First-principles data

* TiRuO4 in P-421m, #113, +0.5% [001] uniaxial strain: DFT (r2SCAN) mean atomic volume 10.4 Å^3/atom
* Re2Cr in P-3m1: MACE-MPA-0 (machine-learned potential) mean atomic volume 14.2 Å^3/atom
* ordered Zr0.5Ti0.5Si in Pmn21, #31: PET-OMat-S (machine-learned potential) mean atomic volume 16.4 Å^3/atom
* ordered Ta0.8Nb0.2C in I4/mmm, #139, P = 2 GPa: DFT-PBE mean atomic volume 11.1 Å^3/atom
* SbNbP2Cl2 in P-6m2: PBE+D3(BJ) mean atomic volume 23.7 Å^3/atom
* cubic TiO2 in Fm-3m, #225: DFT-PBE mean atomic volume 9.4 Å^3/atom; vs experiment: TiO2 (P42/mnm): volume 10.39 Å³/atom (diffraction)
* zinc-blende CuCl in F-43m, started as R3m: PBE+D3(BJ)+U mean atomic volume 19.2 Å^3/atom; vs experiment: volume 19.90 Å³/atom (diffraction)
* Na2Li2OSe in R3m, #160, P = 6 GPa: DFT-PBEsol mean atomic volume 14.6 Å^3/atom
* PtCu4 in R-3m, #166, +1% biaxial strain parallel to (0001): DFT-PBEsol mean atomic volume 12.5 Å^3/atom
* CaSiO3 in R-3c: rSCAN mean atomic volume 9.1 Å^3/atom; vs experiment: CaSiO3 (P-1): volume 13.23 Å³/atom (diffraction)
* ordered Hf0.5Zr0.5N in P-6m2, #187: DFT-PBEsol mean atomic volume 11.6 Å^3/atom
* Sr2PbMoO6 in Fm-3m: PW91 mean atomic volume 16.0 Å^3/atom
* In3Ga2AlAs6 in Cm, #8: DFT (r2SCAN) mean atomic volume 25.5 Å^3/atom
* ScVC2 in R-3m, #166, +2.4% biaxial strain parallel to (10-10): DFT-PBE mean atomic volume 10.8 Å^3/atom
* SrLiSn in P63/mmc, #194, +1.5% biaxial strain parallel to (0001): DFT-PBEsol mean atomic volume 28.0 Å^3/atom
* Sc2GaAlO6 in Cm, #8: DFT-PBEsol mean atomic volume 10.9 Å^3/atom
* BaBiO3 in Pm-3m: DFT (r2SCAN) mean atomic volume 16.7 Å^3/atom; vs experiment: BaBiO3 (C2/m): volume 16.42 Å³/atom (diffraction)
* CuPt-ordered In0.5Ga0.5Sb in R3m, #160: MACE-MPA-0 (machine-learned potential) mean atomic volume 33.0 Å^3/atom
* PbSnSSe in R3m, #160: DFT-PBE mean atomic volume 27.3 Å^3/atom
* ScCu2 in I4/mmm, #139: PET-OMAD-S (machine-learned potential) mean atomic volume 14.5 Å^3/atom
* EuRuSi in Pnma, #62: PBE+U mean atomic volume 19.2 Å^3/atom
* NdOBr in Cmme, #67, +0.75% [100] uniaxial strain: MACE-MPA-0 (machine-learned potential) mean atomic volume 20.8 Å^3/atom; vs experiment: unstrained NdOBr (P4/nmm): volume 20.49 Å³/atom (diffraction)
* HfNiSi4 in P2/c: DFT-PBEsol mean atomic volume 14.6 Å^3/atom
* TiWO5 in Amm2, #38, -2.4% biaxial strain parallel to (001): PET-OMat-S (machine-learned potential) mean atomic volume 13.0 Å^3/atom
* WHfS2Se2 in P3m1, #156: r2SCAN+D3(BJ) mean atomic volume 21.2 Å^3/atom
* wurtzite AlN: MEAM (force field) mean atomic volume 10.4 Å^3/atom; vs experiment: volume 10.43 Å³/atom (diffraction)
* Y6ZnGaC2 in Fm-3m: PET-MAD-S 1.6 (machine-learned potential) mean atomic volume 23.0 Å^3/atom
* α-HgI2 in P42/nmc, #137: MACE-MPA-0+D3(BJ) (machine-learned potential) mean atomic volume 40.5 Å^3/atom; vs experiment: volume 39.46 Å³/atom (diffraction)
* α-quartz SiO2 in P3121: non-SCC DFTB (tight binding) mean atomic volume 12.3 Å^3/atom; vs experiment: volume 12.56 Å³/atom (diffraction)
* Ni6Ge2P in P-62m, at 2 GPa: DFT (LDA) mean atomic volume 10.9 Å^3/atom
* Sr3ZrHfTiO9 in Amm2, at 12 GPa: rev-vdW-DF2 mean atomic volume 12.7 Å^3/atom
* AgInSe2 in R3m, #160: PET-MAD-S 1.6 (machine-learned potential) mean atomic volume 28.2 Å^3/atom; vs experiment: AgInSe2 (I-42d): volume 27.00 Å³/atom (diffraction)